DFT results

Compound, Space group, System, Functional, Remark, Result, measured
ordered Si0.5Ge0.5, R-3m, "neutral Si self-interstitial, Ge-rich case, periodic cell with 64 atoms", LDA, doubtful: it includes the strain energy of another functional's geometry, formation energy 3.22 eV, -
nickel monosilicide, -, "(001) thin film, around 9 angstroms thick, outermost nickel swapped out for iron", LDA, -, net magnetization 0.05 Bohr magnetons per atom, -
Cd4HgZnSe3Te3, Cm, -, SevenNet-l3i5 (machine-learned potential), -, S-wave velocity of the polycrystalline material 1.468 km s⁻¹; elastic-constant Debye temperature T_D 154.6 K, -
FeScGe, P31m, -, PBE, -, a-axis lattice constant 6.479 Å; cell length c 3.960 Å, -
ReMnSb8, P1, -, RPBE, -, net magnetization 0.31 Bohr magnetons per atom, -
tin monoxide, -, "neutral Sn vacancy in a sheet, supercell of 36 atoms", PBEsol, -, work function 5.25 eV, -
In3PAsSb, Cm, -, PET-MAD-S 1.6 (machine-learned potential), -, G_H 24.39 GPa; polycrystalline Young's modulus (Hill) 63.51 GPa; Poisson's ratio (Voigt–Reuss–Hill average) 0.302; calculated Vickers hardness (empirical relation) 3.682 GPa; aggregate compressional wave velocity V_P 4.000 km s⁻¹; S-wave velocity of the polycrystalline material 2.129 km s⁻¹, -
TaK3O8, I-42m, "neutral O vacancy (5-fold site), supercell of 24 atoms", HSE06, -, computed width of the largest electronic gap close to E_F 5.438 eV; computed gap between the highest occupied and lowest unoccupied levels 5.438 eV, -
SnGe, R-3m, "neutral Ge vacancy, 28-atom cell, Sn-rich", SevenNet-0 (machine-learned potential), -, formation energy 0.75 eV, -
TaNb3V2C6, C2/m, "(100) surface, 13.8 Å film", PBEsol, -, computed energy gap 0.00 eV, -
BaAgAs, P63/mmc, -, HSE06, -, computed energy gap 0.65 eV, -
IrO2, P42/mnm, "In substituting for Ir, 1 in 8", PBEsol, -, average DOS within approximately ±0.4 eV of the Fermi level 0.472 states/eV per atom, -
InAlSc3N5, Cm, -, PBEsol, -, formation energy per atom -1.41 eV atom⁻¹, -
PtCo, -, "(001) thin film, ~9 Å slab cut parallel to {10-10} of the hexagonal parent structure, with Fe occupying the outermost Pt sites", PBEsol, -, net magnetization 1.73 Bohr magnetons per atom, -
ordered SnSe1.25S0.75, Cm, "two-dimensional structure, 2-layer slab", r2SCAN+D3(BJ)-ATM, -, harmonic mean of the directional hole effective masses 0.421 m_0, -
(110) ordered Ta0.5Nb0.5C surface, P4/mmm, film thickness 6.7 Å, PBEsol, -, surface energy per unit area 1.76 J/m², -
spinel CuTi2S4, Fd-3m, -, PBE, doubtful, average DOS within approximately ±0.4 eV of the Fermi level 0.482 states/eV per atom, -
(11-20) B8 aluminum arsenide surface, -, film thickness 9.4 Å, PBE, doubtful: it includes the strain energy of another functional's geometry, surface energy per unit area 0.70 J/m², -
rutile-type silica, -, "N at the O position, 6.25% N-doped, under +1% (001) epitaxial strain", HSEsol, -, computed width of the largest electronic gap close to E_F 4.274 eV; computed gap between the highest occupied and lowest unoccupied levels 2.692 eV; M_tot per cell 1 μB; highest spin magnetic moment among all atomic sites 0.598 μB, "undoped SiO2 (P42/mnm): optical gap 8.75 eV (single crystal, 290 K, optical absorption threshold)"
B2 AuZn, Pm-3m, "In substituting for Au, 6.25% In", r²SCAN, -, average DOS within approximately ±0.4 eV of the Fermi level 0.224 states/eV per atom, -
Fe2Pd3Pt3, Fmm2, -, EAM (force field), -, cell volume per atom 13.8 Å3/atom, -
(11-20) Al2GaP3 surface, P3m1, film thickness 7.7 Å, PBE, -, electron affinity (EA) 4.26 eV, -
indium phosphide, -, -, PET-OMat-S (machine-learned potential), -, incompressibility 58 GPa, bulk modulus 72.5 GPa
HfTiSn2S8, C2/m, -, HSE06, -, computed width of the largest electronic gap close to E_F 0.893 eV; computed gap between the highest occupied and lowest unoccupied levels 0.893 eV, -